Compound & Symmetry & System & Functional & Remark & Result & expt. \\
\hline
RuTi$_{2}$Zr & No. 99 & - & DFT (PBEsol) & - & bulk modulus 144 GPa & - \\
GaBrI$_{2}$ & No. 8 & - & rVV10 & - & lowest optical phonon at the zone centre (negative if imaginary) 34.37 cm⁻¹ & - \\
Au$_{2}$LiNaF$_{8}$ & No. 12 & (001) biaxial strain, ε = +1.2% & hybrid DFT (HSE06) & - & volume 15 Å³/atom & - \\
HfAg$_{2}$BaSe$_{3}$S & No. 1 & - & DFT (PBEsol) & - & shear modulus (Hill average) 13.08 GPa; Young's modulus (Hill average) 35.05 GPa; highest zone-centre vibration of the computed cell 353.0 cm⁻¹; Poisson's ratio (Hill average) 0.340; longitudinal speed of sound in a polycrystal 2.925 km/s; transverse speed of sound in a polycrystal 1.440 km/s & - \\
Rh$_{2}$Ir$_{3}$La & No. 191 & - & MS-PBEl & - & formation energy -0.3 eV/atom & - \\
Al2In2PAsSb2 & Fmm2 & +1% uniaxial strain along [100] & DFT (r2SCAN) & without LO-TO splitting & highest zone-center phonon 353 cm-1 & - \\
BaCuZnIn & R3m & - & hybrid DFT (HSE06) & - & density of states within about 0.2 eV of the Fermi level 0.619 states/eV per atom; mean Fermi velocity 4.704 10⁵ m/s & - \\
ScInO$_{3}$ & No. 74 & - & hybrid DFT (HSE06) & - & density 5.671 g/cm³; mean distance to the nearest neighbour 2.048 Å; lattice constant a 5.676 Å; lattice constant b 8.124 Å; lattice constant c 5.277 Å; mean distance from the In site to its 5 nearest neighbours 2.176 Å & - \\
Cs2LiAlCl6 & Fm-3m & - & DFT (LDA) & - & mean electronic relative permittivity 3.101; long-wavelength refractive index (mean over directions) 1.761; birefringence (extraordinary less ordinary index) 0.000 & - \\
SnAuSb & No. 216 & - & revTPSS & - & calculated band gap 0.0 eV & - \\
ScYF$_{6}$ & No. 225 & - & SevenNet-0 (machine-learned potential) & - & lowest optical phonon at the zone centre (negative if imaginary) 14.27 cm⁻¹ & - \\
CaSb$_{2}$ZrO$_{6}$ & No. 146 & - & DFT (r2SCAN) & doubtful & hole mass (harmonic mean over directions) 2.407 m_e; shear modulus (Hill average) 23.58 GPa; Young's modulus (Hill average) 63.01 GPa; elastic constant C11 135.8 GPa; elastic constant C12 80.04 GPa & - \\
Al$_{3}$Ga$_{2}$InAs$_{6}$ & No. 156 & - & hybrid DFT (HSE06) & - & formation energy -0.5 eV/atom & - \\
Ga$_{6}$Se$_{5}$S & No. 156 & ε_[1-100] = +0.8%, uniaxial & HSE06+D3(BJ) & - & calculated smallest direct gap 1.769 eV; energy relative to the unstrained cell 0.458 meV/atom; uniaxial stress, positive in tension 0.787 GPa & - \\
ordered AgBr$_{0.75}$I$_{0.25}$ & No. 121 & - & DFT (r2SCAN) & - & lattice constant a 6.331 Å; lattice constant c 12.64 Å; density 5.231 g/cm³; mean distance to the nearest neighbour 2.727 Å; mean distance from Ag to its 4 nearest neighbours 2.741 Å & - \\
Ge$_{6}$SiC & No. 156 & (0001) biaxial strain, ε = -0.75% & GFN1-xTB (tight binding) & without LO-TO splitting & highest zone-center phonon 526 cm-1 & - \\
Pt$_{3}$Mo & No. 59 & (100) biaxial strain, ε = +1.6% & HISS & - & volume 15 Å³/atom & - \\
3R-MoSe2 & R3m & +1.5% uniaxial strain along [1-100] & r2SCAN+D3(BJ) & without LO-TO splitting & highest zone-center phonon 352 cm-1 & MoSe2 (2H, P63/mmc): highest zone-centre phonon 353 cm⁻¹ (few layers, film, 2 layers, 300 K, confocal Raman) \\
Cu$_{5}$Rh & No. 123 & in the unit cell of AuCu$_{5}$ & hybrid DFT (HSE06) & - & calculated band gap 0.0 eV & - \\
CuLaMgP$_{2}$ & No. 156 & (11-20) biaxial strain, ε = -1.6% & r2SCANh+SOC & - & volume 20 Å³/atom & - \\
HfLi$_{2}$N$_{2}$ & No. 164 & - & PET-MAD-S 1.6 (machine-learned potential) & - & mean lattice thermal conductivity at 300 K 13.05 W/(m K); lattice thermal conductivity across the c axis at 300 K 15.97 W/(m K); lattice thermal conductivity along the c axis at 300 K 7.213 W/(m K); mean lattice thermal conductivity at 300 K with a single isotope of each element 13.28 W/(m K) & - \\
BiAsSe$_{3}$ & No. 160 & at 3 GPa & rVV10 & - & volume 25 Å³/atom & - \\
GaInAlBAs$_{4}$ & No. 6 & - & PET-OMAD-S (machine-learned potential) & - & bulk modulus 71 GPa & - \\
AgZrGe$_{2}$ & No. 129 & - & DFT (r2SCAN) & - & resistivity from phonons at 300 K (in the basal plane) 25.60 μΩ cm; resistivity from phonons at 300 K (along c) 47.32 μΩ cm; electron-phonon coupling constant λ 0.510; electrons' mean free path at 300 K 5.729 nm & - \\
SnInNi$_{3}$Se$_{2}$ & No. 166 & - & DFT (LDA) & - & density of states within about 0.2 eV of the Fermi level 0.510 states/eV per atom & - \\
perite BiPbO$_{2}$Cl & - & - & DFT (r2SCAN) & - & calculated smallest direct gap 2.583 eV & optical gap 2.45 eV (at an unstated temperature, by diffuse reflectance, on a powder) \\
W$_{3}$Ta$_{2}$TiN$_{6}$ & No. 156 & - & DFT (PBEsol) & - & volume 10 Å³/atom & - \\
Bi$_{2}$Pd & No. 64 & - & DFT (r2SCAN) & - & density 11.26 g/cm³; mean distance to the nearest neighbour 2.787 Å; lattice constant a 5.619 Å; lattice constant b 7.367 Å; lattice constant c 7.474 Å; mean distance from the Bi site to its 4 nearest neighbours 2.990 Å & Bi2Pd (α, C2/m): density 11.65 g/cm³ (X-ray density) \\
Al$_{4}$CoPtRh$_{2}$ & No. 166 & - & DFT (r2SCAN) & - & density 8.937 g/cm³; mean distance to the nearest neighbour 2.527 Å; lattice constant a 4.208 Å; lattice constant c 20.64 Å; mean distance from the Co site to its 8 nearest neighbours 2.538 Å & - \\
Pb$_{2}$FeNaO$_{6}$ & No. 146 & - & DFT (PBEsol) & - & density of states within about 0.2 eV of the Fermi level 0.415 states/eV per atom; spin polarisation near the Fermi level -54.76 %; largest spin moment on one atom 1.504 μB & - \\
Ag$_{2}$HSeI & No. 11 & - & DFT (r2SCAN) & - & lowest optical phonon at the zone centre (negative if imaginary) 19.32 cm⁻¹ & - \\
K$_{2}$CsBr$_{3}$ & No. 164 & - & hybrid DFT (HSE06) & - & calculated band gap 5.5 eV & - \\